cubic perovskite lanthanum aluminium oxide | revTPSS | computed E_g 3.40 eV [experiment: LaAlO3 (phase not stated): band gap 5.8 eV]
In3GaTeSe3 in P3m1 | DFT-LDA (remark: doubtful: the gap is so narrow that the bands may be crossed or inverted) | computed E_g 0.02 eV
GaAlO3 in R-3c, on the lattice of InAlO3 | DFT (PBE) | computed E_g 1.91 eV [experiment: GaAlO3 (alloy, R-3c): band gap 6.45 eV (film, XPS energy-loss onset)]
Mo2SbTe3 in P3m1, on the lattice of Bi2SbTe3 | PBE+D3(BJ) | computed E_g 0.00 eV
Ba2BiNbO6 in I4/m | mBJ | computed E_g 2.79 eV [experiment: Ba2BiNbO6 (double perovskite, R-3): band gap 2.8 eV (film, 300 K, UV-vis-NIR absorption)]
Li2TaNbO6 in R-3 | DFT (PBE) | computed E_g 2.79 eV
spinel mercury thiochromite | DFT (r2SCAN) (remark: doubtful) | computed E_g 0.37 eV [experiment: optical gap 1.4 eV (optical absorption edge)]
Nb3CrN4 in Imm2, -0.5% biaxial strain in the (010) plane | DFT (r2SCAN) | computed E_g 0.00 eV
WZ aluminium arsenide, on the lattice of GaAs | PBE+D3 | computed E_g 1.71 eV [experiment: unstrained AlAs (F-43m): band gap 2.16 eV (approximate)]
Pd4GeSi3 in Pm, -1% biaxial strain in the (010) plane | RPBE | computed E_g 0.00 eV
Na2BiVO6 in R3, on the lattice of Na2BiNbO6 | DFT (PBEsol) (remark: doubtful) | computed E_g 0.67 eV
lead(II) titanate (PbTiO3) in Amm2, +2% biaxial strain in the (001) plane | GW (G0W0@PBE) | computed E_g 4.06 eV